optB86b-vdW gives trigonal ordered TaSi0.5Ge1.5 (P3m1) a volume of 23.2 Å³/atom.
r2SCAN+D3(BJ)-ATM predicts that tetragonal MgZnCuInS4 (I-4) has a volume of 20.9 Å³/atom.
PET-OMat-S (machine-learned potential) gives Ti2VBi (P4/mmm) a volume of 18.1 Å³/atom.
r2SCAN+D4 predicts that CuAgAl2Br8 (C2) has a volume of 30.2 Å³/atom.
GGA-PBEsol predicts that orthorhombic InAlB2As4 (Pmm2) has a volume of 18.9 Å³/atom.
GFN1-xTB (tight binding) predicts that rhombohedral Al5P2As2N (R3m) has a volume of 19.7 Å³/atom.
PET-OMat-S (machine-learned potential) gives rhombohedral GaAl2BN4 (R3m) a volume of 9.8 Å³/atom.
GGA-PBEsol gives tetragonal Al4NPAs2 (P-42m) (-1% biaxial strain in the (001) plane) a volume of 18.2 Å³/atom.
r²SCAN gives cubic Ni4Mg3In5 (P-43m) a volume of 19.1 Å³/atom.
MACE-MPA-0 (machine-learned potential) gives W5Mo4 (I4/mmm) (at 2.5 GPa) a volume of 15.8 Å³/atom.
r2SCAN+D3(BJ)-ATM gives monoclinic Li2HfO3 (lithium hafnate) (C2/m) a volume of 10.0 Å³/atom.
SevenNet-l3i5 (machine-learned potential) predicts that CdSe (P3121) (remark: doubtful) has a volume of 26.6 Å³/atom. When CdSe (P63mc) is measured, the volume is 28.05 Å³/atom (diffraction).
HSE predicts that Y4Ga3Si (Cm) has a volume of 23.4 Å³/atom.
revTPSS predicts that tetragonal CaAl2S4 (calcium thioaluminate) (I422) has a volume of 21.7 Å³/atom.
PBEsol+U gives LiZnPO4 (I-4) a volume of 11.7 Å³/atom. Experimentally, LiZnPO4 (Cc) has a volume of 11.97 Å³/atom (diffraction).
r²SCAN predicts that Ba3Sc2ZrSO8 (C2/m) has a volume of 15.7 Å³/atom.